Simulation summary

Formula & Symmetry & Functional & Result & measured \\
\hline
scheelite LaNbO4 & - & GW (G0W0 from r2SCAN) & computed minimum direct energy gap 6.41 eV; renormalisation factor Z at the valence-band maximum 0.76; quasiparticle weight at the conduction band minimum 0.80; computed band gap including spin-orbit coupling 6.41 eV; computed direct gap Eg,dir with spin-orbit coupling included 6.41 eV & LaNbO4 (C2/c): optical gap = 4.35 eV (from a fit that allows for excitons, at an unstated temperature, by diffuse reflectance, on a powder); LaNbO4 (monoclinic fergusonite, C2/c): band gap = 4.35 eV (powder, UV-vis diffuse reflectance) \\
BaMg3Rh2 & #191 & r2SCAN meta-GGA & Ba 5d partial density of states at the Fermi level per eV per Ba atom 0.71; Rh 4d partial density of states at the Fermi level per eV per Rh atom 0.37 & - \\
Mg3Pd2Si & #12 & r2SCAN meta-GGA & elastic stiffness C11 130 GPa; elastic stiffness C12 44.6 GPa; elastic stiffness C13 78.4 GPa; elastic stiffness C22 118 GPa; elastic stiffness C23 48.4 GPa; elastic stiffness C33 88.3 GPa & - \\
SrTe2 & #62 & r2SCAN+rVV10 & me* 0.46 m0 & - \\
YScSi2 & #38 & r2SCAN meta-GGA & EFG tensor eigenvalue Vzz for Y -1.91 ×10²¹ V/m²; electric field gradient asymmetry η at the yttrium nucleus 0.49; EFG tensor eigenvalue Vzz for Sc -0.45 ×10²¹ V/m²; electric field gradient asymmetry η at the scandium nucleus 0.70; size of the Sc NMR quadrupolar coupling CQ 2.42 MHz; max. NQR freq. (Sc) 0.492 MHz & - \\
CaSc2MgZn4 & #166 & r2SCAN meta-GGA & reflectance at 450 nm 49 %; reflectance at 550 nm 51 %; reflectance at 633 nm 51 %; reflectance at 650 nm 51 % & - \\
InNbF6 & #148 & r2SCAN shifted to the HSE06 gap & n(0) 1.66; ion-clamped dielectric constant 2.77; 589 nm refractive index 1.71; birefringence Δn at long wavelengths 0.021; double refraction for 589 nm light 0.024; Abbe value 18 & - \\
Pd12AuIn3 & #123 & r2SCAN meta-GGA & Pd 4d partial density of states at the Fermi level per eV per Pd atom 0.76; Au 5d partial density of states at the Fermi level per eV per Au atom 0.12; In 5s partial density of states at the Fermi level per eV per In atom 0.14; In 5p partial density of states at the Fermi level per eV per In atom 0.13 & - \\